Experimentally, unstrained GaN (P63mc) has a volume of 11.52 Å³/atom (diffraction). Within rSCAN, alpha-GaN (biaxially strained by -1% in the (0001) plane) is found to have a mean atomic volume of 12 Å³ per atom.
In experiments on BN (F-43m), the volume is 5.91 Å³/atom (diffraction). r-BN was studied in LDA, where its mean atomic volume equals 9 Å³ per atom.
Zr₂CaSrO₆ (Imm2) was studied in PBE, where its mean atomic volume equals 14 Å³ per atom.
Measurements on unstrained YB2 (P6/mmm) find a volume of 11.98 Å³/atom (diffraction). Within r2SCAN, AlB2-type YB₂ (biaxially strained by +1% in the (0001) plane) is found to have a mean atomic volume of 12 Å³ per atom.
Measurements on CaTe (Fm-3m) find a volume of 31.93 Å³/atom (diffraction). NaCl-type CaTe was studied in PET-OMat-S (machine-learned potential), where its mean atomic volume equals 33 Å³ per atom.
MgSiAs₂ (R3̄m) was studied in rSCAN, where its mean atomic volume equals 19 Å³ per atom.
Within SevenNet-0 (machine-learned potential), Fe2Co2PtNi3 (Pmm2) (-2.4% uniaxial strain along [100]) is found to have a mean atomic volume of 12 Å³ per atom.
Within PBEsol, SnGeSi₂O₈ (Imm2) (at p = 5 GPa) is found to have a mean atomic volume of 9 Å³ per atom.
ZnLi₃ (Fm3̄m) was studied in PET-MAD-S 1.6 (machine-learned potential), where its mean atomic volume equals 16 Å³ per atom.
Within LDA, HfSiGe₂ (P4̄m2) is found to have a mean atomic volume of 24 Å³ per atom.
GaAl2BN4 (P3m1) (at 12 GPa) was studied in PBEsol, where its mean atomic volume equals 9 Å³ per atom.
Within CHGNet 0.3.0 (machine-learned potential), Cr₂O₃S₃ (Cmmm) is found to have a mean atomic volume of 17 Å³ per atom.